## Co₂Ni₃Cu₃ (P4mm, tetragonal)
GGA-PBEsol results
lattice constant a: 2.471 Å
lattice constant c: 14.04 Å
density: 9.382 g/cm³
mean distance to the nearest neighbour: 2.442 Å
shortest distance from Ni to its first shell of neighbours: 2.433 Å
longest distance from Ni to its first shell of neighbours: 2.493 Å

## Ge₂Ga₂Te₅ (P3̄m1, trigonal), at a pressure of 2 GPa
rVV10 results
change in volume: -4.827 %

## ordered InGa₀.₅Al₀.₅O₃ (R3, rhombohedral)
GGA-PBE results
formation energy: -1.92 eV/atom

## theta-tantalum nitride (P6̄m2, hexagonal)
GGA-PBEsol results
density: 15.23 g/cm³
mean distance to the nearest neighbour: 2.216 Å
lattice constant a: 2.924 Å
lattice constant c: 2.871 Å
mean distance from the Ta site to its 6 nearest neighbours: 2.216 Å
measured: a = 2.94, c = 2.89 Å (single crystal, single-crystal XRD); TaN (hexagonal, P-62m): density = 14.36 g/cm³ (theoretical (X-ray) density)

## Li₂TaVO₆ (P4/m, tetragonal)
GGA-PBE results
remark: doubtful
mean electron effective mass: 0.56 m_e

## VNiP2S6 (C2)
rVV10 results
calculated band gap: 0.00 eV

## Ti2NbMoS8 (C2/m), +1% biaxial strain in the (100) plane, other dimensions held
GFN1-xTB (tight binding) results
calculated band gap: 0.00 eV

## θ-Ni2Si (P63/mmc)
GFN1-xTB (tight binding) results
volume: 12.7 Å³/atom
measured: volume = 10.22 Å³/atom (diffraction)